In the lab, TiSi2 (Fddd) shows a formation enthalpy of -170 kJ/mol, or -0.59 eV per atom (give or take 0.029, by high-temperature calorimetry). r2SCAN-L predicts that C54 titanium disilicide has an energy of formation of -0.42 eV/atom.

BEEF-vdW gives Br2 Hg3 Se2 (C2/m) an energy of formation of -0.28 eV/atom.

DFT (PBEsol) gives trirutile zinc tantalate an electronic permittivity of 5.65.

Experimentally, CaPtO3 (Cmcm) has a volume of 11.40 Å³/atom (diffraction). DFT (PBE) predicts that post-perovskite CaPtO₃ has a volume of 11.8 Å³/atom.

Measurements on Cr (Im-3m) find a shear modulus of 115.4 GPa, a Young's modulus of 279 GPa (300 K, bulk), a Poisson's ratio of 0.209 (polycrystal), a C11 of 339.8 GPa (bcc, 298 K) and a C12 of 67 GPa (bcc). r2SCAN0 predicts that bcc chromium has an isotropic shear modulus of 100 GPa, an isotropic Young's modulus of 216 GPa, an isotropic Poisson's ratio of 0.0748, an elastic constant C11 of 216 GPa, an elastic constant C12 of 18.6 GPa and an elastic constant C13 of 18.6 GPa.

HSE06 hybrid DFT gives Bi₂CdS₄ (bismuth cadmium sulfide) (C2/m) a calculated least direct gap of 2.35 eV.

As measured, Sb2Se3 (Pnma) has a = 11.788, b = 3.979, c = 11.635 Å (300 K, powder XRD, on the paper's own axes). DFT-LDA predicts that antimonselite (antimony selenide) has a lattice constant a of 11.533 Å, a lattice constant b of 3.955 Å and a lattice constant c of 11.222 Å.

As measured, SnS (Pnma) has a volume of 24.19 Å³/atom (diffraction). DFT (PBE) predicts that α-SnS (Pnma) has a volume of 25.6 Å³/atom.

optB86b-vdW gives Mo₂BC (molybdenum borocarbide) (Cmcm) an energy of formation of -0.31 eV/atom.

In experiments on FeBO3 (R-3c), a = 4.626, c = 14.493 Å (rhombohedral calcite structure, single crystal). r2SCAN+rVV10 predicts that calcite-type FeBO3 (R-3c) has a lattice constant a of 4.617 Å and a lattice constant c of 14.412 Å.

B3LYP predicts that L12 ScRh₃ has a net moment of 0.00 μB/atom.

Experiment gives NbIr (P4/mmm) a = 2.848, c = 3.863 Å (diffraction). HSE06 hybrid DFT gives NbIr (P4/mmm) a lattice constant a of 2.846 Å and a lattice constant c of 3.859 Å.

In experiments on Pt5Se4 (P21/c), the volume is 18.35 Å³/atom (diffraction). r2SCAN+rVV10 gives luberoite (Pt₅Se₄) a volume of 18.5 Å³/atom.

Measurements on Ga2Sn2S5 (Pna21) find a = 12.41, b = 6.22, c = 10.88 Å (diffraction, on the paper's own axes). optB86b-vdW gives Ga2Sn2S5 (Pna21) a lattice constant a of 12.421 Å, a lattice constant b of 6.235 Å and a lattice constant c of 10.911 Å.

LAK gives alpha-beryllium hydride (Ibam) an isotropic shear modulus of 24.6 GPa, an isotropic Young's modulus of 56.0 GPa, an isotropic Poisson's ratio of 0.137, an elastic constant C11 of 47.0 GPa, an elastic constant C12 of 2.5 GPa and an elastic constant C13 of 3.4 GPa.

PBE+D3 predicts that cubic cobalt(II,III) oxide (remark: D3 may have made this false) has a highest phonon at Γ with LO-TO splitting of 633 cm⁻¹.

In the lab, SnO (P4/nmm) shows a volume of 17.46 Å³/atom (diffraction). B3LYP predicts that alpha-tin monoxide (P4/nmm) (remark: it relaxed far from the starting structure) has a volume of 24.9 Å³/atom.

r2SCAN meta-GGA gives perovskite MgNi₃C a spin moment of Ni of 0.15 μB.

Experiment gives BiI3 (R-3) a = 7.498, c = 20.68 Å (BiI3 type, rhombohedral, hexagonal axes). DFT (PBEsol) predicts that rhombohedral BiI3 (R-3) has a lattice constant a of 7.575 Å and a lattice constant c of 20.891 Å.

Measurements on PbBrF (P4/nmm) find a volume of 22.10 Å³/atom (diffraction). HSE06 hybrid DFT predicts that matlockite-type lead fluorobromide has a volume of 23.1 Å³/atom.

Measurements on FeV2O4 (Fd-3m) find a = 8.453 Å (coulsonite). PBE+D3 predicts that spinel FeV₂O₄ (remark: D3 may have made this false) has a lattice constant a of 8.345 Å.

DFT-LDA gives Fe7C3 (Pnma) an energy of formation of 0.01 eV/atom.

vdW-DF-cx predicts that LiSrAl₃N₄ (strontium lithium nitridoaluminate) (P1̄) has a calculated least direct gap of 3.16 eV.

In the lab, CdSiO3 (P21/c) shows a formation enthalpy of -1189 kJ/mol (monoclinic, 298 K). HSE06 hybrid DFT predicts that CdSiO3 (P21/c) has an energy of formation of -2.23 eV/atom.

Measurements on CaMgSi2O6 (C2/c) find a static permittivity of 10 (diopside). PBE+D3 gives diopside (CaMgSi2O6) (C2/c) a static permittivity of 8.5.

PBE0 predicts that hydroxyl topaz (Al₂SiO₄(OH)₂) (Pnma) has a volume of 8.1 Å³/atom.

In experiments on CrSb2 (Pnnm), the volume is 22.59 Å³/atom (diffraction). HSE06+D3 gives marcasite chromium diantimonide (remark: D3 may have made this false) a volume of 22.1 Å³/atom.

revPBE+D3 predicts that O18 Pb2 Se5 V3 (Pnma) (remark: D3 may have made this false) has an energy of formation of -1.27 eV/atom.

As measured, Mo (Im-3m) has a longitudinal speed of sound of 6250 m/s (bcc), a transverse speed of sound of 3.35 km/s (polycrystal, 295 K) and a Debye temperature of 450 K (calorimetric, low-temperature limit). LAK predicts that Mo (molybdenum) (Im3̄m) has a longitudinal speed of sound of 6.45 km/s, a transverse speed of sound of 3.48 km/s and a Debye temperature of 454 K.

When RbBi2 (Fd-3m) is measured, a = 9.601 Å (C15 Cu2Mg type). r2SCAN+D3 predicts that Laves phase RbBi₂ has a lattice constant a of 9.551 Å.

Measurements on Ge1 In2 Na2 S6 (Cc) find a volume of 25.07 Å³/atom (293 K, diffraction). LAK predicts that Ge1 In2 Na2 S6 (Cc) has a volume of 25.9 Å³/atom.

r2SCAN0 gives gamma'-MoC (P63/mmc) a volume of 10.2 Å³/atom.